Simulation summary

formula & space group & system & functional & remark & result & observed \\
\hline
orthorhombic KPbIClBr & Pmmm & - & PBEsol & - & formation enthalpy -1.26 eV per atom & - \\
B1 LaS & - & 0.5 GPa & PBE & - & DOS within ~0.2 eV of EF 0.461 states/eV per atom; average electron speed at the Fermi level 8.700 10⁵ m/s & - \\
orthorhombic BAlNSb & Pmm2 & - & PBEsol & - & DOS within ~0.2 eV of EF 0.270 states/eV per atom; average electron speed at the Fermi level 6.763 10⁵ m/s & - \\
orthorhombic TiSiO₄ & Cmmm & ε_biax = -0.75% in the (010) plane & PET-OMat-S (machine-learned potential) & without LO-TO splitting & maximum zone-center phonon frequency (no LO-TO splitting) 842 cm⁻¹ & - \\
orthorhombic HfSnO₄ & Cmmm & uniaxially strained by +1.2% along [100] & PBEsol & - & energy difference ΔE with respect to the unstrained lattice 1.706 meV per atom; longitudinal stress in uniaxial tension (+) or compression (−) 3.984 GPa & - \\
beta-CdH₂O₂ & - & uniaxially strained by +4.5% along [11-20] & GW (G0W0@PBE) & - & calculated E_gap 3.24 eV & CdH2O2 (P-3m1): band gap 4.45 eV (nanostructure, 40 nm, optical absorption) \\
La3Mn3Al2C2 & P-4m2 & at 12 GPa & PBEsol & - & atomic volume 16.5 A^3/atom & - \\
orthorhombic GaB₅As₆ & Pmm2 & uniaxially strained by -3% along [001] & r2SCAN & - & d_max from As to its first coordination shell 2.308 angstrom; avg. transverse strain εT 0.706 % & - \\
Ga3AlAs4 & P-4m2 & +1% biaxial strain in the (001) plane & PBE & without LO-TO splitting & maximum zone-center phonon frequency (no LO-TO splitting) 359 cm⁻¹ & - \\
TiO2-II & Pbcn & +0.5% uniaxial strain along [001] & LDA & - & atomic volume 9.9 A^3/atom & unstrained TiO2 (P42/mnm): volume 10.41 Å³/atom (diffraction) \\
orthorhombic Ti₃GeO₈ & Cmmm & biaxially strained by +2.4% in the (010) plane, cell otherwise fixed & PBE & - & effective mass of electrons 0.87 m_0 & - \\
orthorhombic TaNbAl₆ & Cmmm & ε_biax = -0.75% in the (010) plane & PBEsol & - & calculated E_gap 0.00 eV & - \\
monoclinic Nb₆C₅N & C2/m & - & LDA & - & mean bond length between the Nb site and its 6 nearest neighbours 2.209 angstrom & - \\
tetragonal Ge₅Sn & I-4m2 & uniaxially strained by +1.5% along [001] & LDA & - & atomic volume 24.6 A^3/atom & - \\
GeSi11 & Cm & - & PBEsol & doubtful & effective mass of electrons 0.27 m_0 & - \\
2H-WSe₂ & - & ε_biax = +1.6% in the (0001) plane & PET-OMAD-S+D3(BJ) (machine-learned potential) & - & atomic volume 19.3 A^3/atom & unstrained WSe2 (P63/mmc): volume 20.15 Å³/atom (diffraction) \\
hcp Mg & - & ε = +2.25% along [11-20], all other strain components zero & LDA & without LO-TO splitting & maximum zone-center phonon frequency (no LO-TO splitting) 260 cm⁻¹ & unstrained Mg (hcp, P63/mmc): highest zone-centre phonon 7.23 THz (290 K, Γ3+ mode, from force-constant fit to measured phonon data) \\
orthorhombic Ga₂PAs & Cmm2 & uniaxially strained by -1% along [100] & PBEsol & - & d_max from As to its first coordination shell 2.445 angstrom; avg. transverse strain εT 0.229 % & - \\
hexagonal Ag₃Sb & P-6m2 & biaxially strained by +2% in the (0001) plane, cell otherwise fixed & vdW-DF2 & - & energy difference ΔE with respect to the unstrained lattice 5.918 meV per atom; avg. in-plane stress (+ = tension) 1.851 GPa & - \\
cubic HfTi₃N₄ & Pm-3m & - & LDA & - & formation enthalpy -2.38 eV per atom & - \\
tetragonal Mg₃Cd₂O₅ & I4/mmm & ε_biax = +2.4% in the (100) plane & LAK & - & effective mass of electrons 0.26 m_0 & - \\
lonsdaleite-type Sn & - & - & PBEsol & doubtful & DOS within ~0.2 eV of EF 0.049 states/eV per atom & - \\
orthorhombic HfZrTi₂O₈ & Pmm2 & uniaxially strained by +3.6% along [001] & PBEsol & - & calculated direct gap Eg,dir 2.316 eV & - \\
tetragonal Na₂HgO₂ & I4/mmm & - & HSE06@PBE & - & calculated direct gap Eg,dir 3.273 eV & - \\
B3As3N8 & Pm & - & PBE & - & density 4.365 g/cc; mean nearest-neighbour distance 1.655 angstrom; cell length a 7.232 angstrom; lattice constant b 2.812 angstrom; c lattice constant 7.689 angstrom; conventional unit cell angle β 116.1 ° & - \\
orthorhombic Zr₃GeO₈ & Cmmm & - & PBE & - & calculated E_gap 2.26 eV & - \\
hexagonal TiAs & P6₃/mmc & - & LDA+SOC & - & DOS within ~0.2 eV of EF 0.476 states/eV per atom & - \\
tetragonal Hf₅Nb₃C₈ & P4mm & - & PBEsol & - & formation enthalpy -0.86 eV per atom & - \\
Sr2MgWO6 & I4/m & -0.5% uniaxial strain along [001] & LDA & - & energy difference ΔE with respect to the unstrained lattice 0.234 meV per atom; longitudinal stress in uniaxial tension (+) or compression (−) -1.122 GPa & - \\
TiOBr2 & P4/mmm & - & LDA (VWN) & - & calculated direct gap Eg,dir 0.580 eV & - \\
CoRu3Ni2Si3 & I-4m2 & - & r2SCAN & - & density 7.584 g/cc; mean nearest-neighbour distance 2.356 angstrom; cell length a 3.871 angstrom; c lattice constant 16.48 angstrom; mean bond length between the Ru site and its 4 nearest neighbours 2.373 angstrom & - \\
TiSiC2 & P63mc & - & PBE & - & effective mass of electrons 0.70 m_0 & - \\